Computed values

When Fr2NiH4 (No. 139) (3 GPa) is calculated with HSE06, the computed smallest direct gap is 2.845 eV and the median photon energy of the optical transitions is 9.483 eV. When AlSe (P63mc) is calculated with HSE06+D3(BJ), the computed smallest direct gap is 2.979 eV. We ran r²SCAN on germanium diselenide (No. 92) (applied [100]–[001] shear of +4.5%) and found that its computed smallest direct gap is 1.782 eV. Measurements on unstrained GeSe2 (P21/c) find a band gap of 2.5 eV (crystalline). When C8H4Cr2Te8P2 (No. 64) is calculated with r²SCAN, the computed smallest direct gap is 0.648 eV. We ran HSE06+D3 on titanium dichloride (No. 42) (under biaxial strain of +1% in the (010) plane, other dimensions fixed) and found that its computed smallest direct gap is 1.529 eV, its strain energy is 1.468 meV/atom and its direction-averaged in-plane stress σip (positive for tension) is 1.790 GPa. We ran HSE06 on CuBS2 (No. 122) and found that its computed smallest direct gap is 2.768 eV. As measured, it has an optical gap of 3.61 eV (at an unstated temperature, by diffuse reflectance, on a powder). When lithium hexafluorosilicate (No. 150) (lattice parameters set to Li2GeF6 values) is calculated with GW (G0W0 from r2SCAN), the computed smallest direct gap is 13.05 eV. We ran r²SCAN on barium metaniobate (No. 51) (biaxial ε∥ = +0.8%, (010) plane) and found that its computed smallest direct gap is 2.941 eV. In the lab, unstrained BaNb2O6 (C2221) shows a band gap of 3.84 eV (powder, diffuse reflectance). We ran HSE06 on strontium orthoplumbate (No. 14) (lattice parameters set to Sr2GeO4 values) and found that its computed smallest direct gap is 3.485 eV. Experiment gives unstrained Sr2PbO4 (orthorhombic Pbam) a band gap of 1.75 eV (powder, 300 K, UV-Vis diffuse reflectance). When AcInOSe2 (P4/nmm) (on the lattice of AcInOS2) is calculated with SCAN+rVV10, the computed smallest direct gap is 0.887 eV. When C28H12F4N4O2S2 (No. 2) (1 GPa) is calculated with r2SCAN+D3(BJ), the computed smallest direct gap is 0.394 eV. When CsPF4 (No. 5) is calculated with HSE06, the computed smallest direct gap is 6.014 eV. When Ge4SPoTe2 (Fmm2) (+2.4% biaxial strain in the (001) plane) is calculated with MN15, the computed smallest direct gap is 1.981 eV. We ran GW (G0W0 from r2SCAN) on KAlTe2 (P42/m) (+1.5% biaxial strain in the (001) plane) and found that its computed smallest direct gap is 4.255 eV. When ordered RbAlSe1.5S0.5 (No. 1) is calculated with HSE06, the computed smallest direct gap is 3.764 eV. When ordered In0.6Al0.4P0.2Sb0.8 (No. 5) (biaxial ε∥ = -1.5%, (001) plane) is calculated with evGW@r2SCAN, the computed smallest direct gap is 1.443 eV. We ran HSE06 on BeCd3Se2Te2 (No. 25) and found that its computed smallest direct gap is 1.605 eV. We ran HSE06 on ordered Ba3Hf0.5Ti1.5O7 (No. 38) (lattice parameters set to Ba6HfZr3O14 values) and found that its computed smallest direct gap is 3.236 eV. We ran HSE06 on Be2SnPbAs4 (No. 82) (1 GPa) and found that its computed smallest direct gap is 0.875 eV. We ran TM on HgTa2O6 (No. 136) and found that its computed smallest direct gap is 2.412 eV. When Mg2In2Se3Te2 (No. 164) is calculated with r²SCAN, the computed smallest direct gap is 1.865 eV. We ran r2SCAN+D3(BJ) on C8H18As2O4 (No. 12) (1 GPa) and found that its computed smallest direct gap is 4.642 eV. When La3Ga5SnO14 (P321) is calculated with HSE06, the computed smallest direct gap is 5.303 eV. Measurements on it find a band gap of 4.6 eV (langasite family). We ran HSE06+D3 on C3S2 (Cmce) (+4.5% shear strain between [100] and [010]) and found that its computed smallest direct gap is 2.916 eV, its strain energy is 0.259 meV/atom and its shear stress component is 0.076 GPa. When lithium tetrachlorogallate (No. 82) is calculated with evGW0@r2SCAN, the computed smallest direct gap is 8.463 eV. We ran GW (G0W0 from r2SCAN) on Li3NbO4 (I-43m) and found that its computed smallest direct gap is 6.331 eV. When C10H14O4Pt (No. 2) is calculated with TASK, the computed smallest direct gap is 3.072 eV. We ran MN12-SX on C6H3F3 (No. 15) and found that its computed smallest direct gap is 5.739 eV. We ran SOGGA11-X on Bi2AlS4I (No. 12) and found that its computed smallest direct gap is 3.810 eV and its median photon energy of the optical transitions is 6.516 eV. We ran LDA on 4H-germanium carbide (-4.5% [0001] uniaxial strain) and found that its computed smallest direct gap is 2.431 eV. We ran HSE06+D3 on InAlS2Se (No. 36) (biaxial ε∥ = -1.5%, (010) plane) and found that its computed smallest direct gap is 2.908 eV, its strain energy is 4.440 meV/atom and its direction-averaged in-plane stress σip (positive for tension) is -1.985 GPa. We ran HSE06 on ordered Zr0.5Ti0.5O2 (No. 113) (+1% [001] uniaxial strain) and found that its computed smallest direct gap is 4.000 eV and its hole effective mass mh* harmonically averaged over directions is 2.070 m₀. Experimentally, unstrained Zr0.5Ti0.5O2 (alloy, Pbcn) has a band gap of 3.65 eV (diffuse reflectance at room temperature).